Q: What does RPBE give for InGa2Al3N6 (Cm) (+2.4% biaxial strain in the (010) plane)?
A: The calculated smallest direct gap is 1.615 eV.

Task: estimate the rev-vdW-DF2 result for NbSnSe2Te2 (P2/m) (same cell size and shape as NbPtSe2Te2).
Answer: density of states within about 0.2 eV of the Fermi level 0.448 states/eV per atom

Task: estimate the DFT (PBEsol) result for AlAgCu (Imma).
Answer: volume 15.3 Å³ per atom

As measured, unstrained In6Se7 (P21) has a volume of 25.55 Å³/atom (diffraction).
Task: estimate the SevenNet-0 (machine-learned potential) result for In6Se7 (P21/m) (+1% uniaxial strain along [100]).
Answer: volume 27.2 Å³ per atom

Q: What does DFT (PBEsol) give for hexagonal MoP?
A: The elastic constant C13 is 166.6 GPa, the elastic constant C33 is 512.6 GPa and the elastic constant C44 is 183.8 GPa.

Task: estimate the DFT (PBEsol) result for CaZnO2 (R-3m) (ordered R3m structure with 50% unlike-atom pairs).
Answer: volume 11.4 Å³ per atom

Q: What does PET-OMat-S (machine-learned potential) give for W2MoC3 (P-6m2)?
A: The bulk modulus is 366 GPa.

Task: estimate the HSE06 hybrid DFT result for Sn4S7Se (R3m).
Answer: calculated smallest direct gap 1.742 eV

Task: estimate the SevenNet-l3i5 (machine-learned potential) result for IrNi2Si6 (I4/mmm).
Answer: shear modulus (Hill average) 24.56 GPa, Young's modulus (Hill average) 70.23 GPa, elastic constant C11 200.0 GPa, elastic constant C12 127.2 GPa, elastic constant C13 163.1 GPa and elastic constant C33 210.9 GPa

Task: estimate the PET-OMat-S (machine-learned potential) result for Ta2CoCuSn2 (P3m1) (remark: without LO-TO splitting).
Answer: top optical phonon 223 cm⁻¹

Task: estimate the DFT (PBE) result for CaNi2 (Fd-3m) (same cell size and shape as CaPd2).
Answer: elastic constant C44 23.60 GPa, largest spin moment on one atom 0.221 μB, Poisson's ratio (Hill average) 0.205, longitudinal speed of sound in a polycrystal 3.578 km/s, transverse speed of sound in a polycrystal 2.180 km/s and elastic Debye temperature 267.1 K

Task: estimate the DFT (PBEsol) result for CaCdCoAs2 (I-4m2).
Answer: net moment 0.00 μB per atom

Q: What does MS2 give for LiMg6GaO8 (P4/mmm) (-2% uniaxial strain along [110])?
A: The mean electron mass is 0.43 electron masses.

As measured, CoIn3 (P42/mnm) has a = 6.834, c = 7.092 Å (diffraction).
Task: estimate the DFT (PBEsol) result for CoIn3 (P4_2/mnm).
Answer: lattice constant a 6.770 Å, lattice constant c 7.005 Å, density 8.346 g/cm³, mean distance to the nearest neighbour 2.584 Å, shortest distance from Co to its first shell of neighbours 2.577 Å and longest distance from Co to its first shell of neighbours 2.877 Å

Task: estimate the rigid-ion Morse (force field) result for Zn2SnGeO6 (R3) (remark: without LO-TO splitting).
Answer: top optical phonon 809 cm⁻¹

In experiments on PbS0.5Se0.5 (alloy, Fm-3m), the band gap is 0.33 eV (300 K).
Q: What does PBEsol0 give for Pb2SSe (Pmm2)?
A: The calculated band gap is 1.48 eV.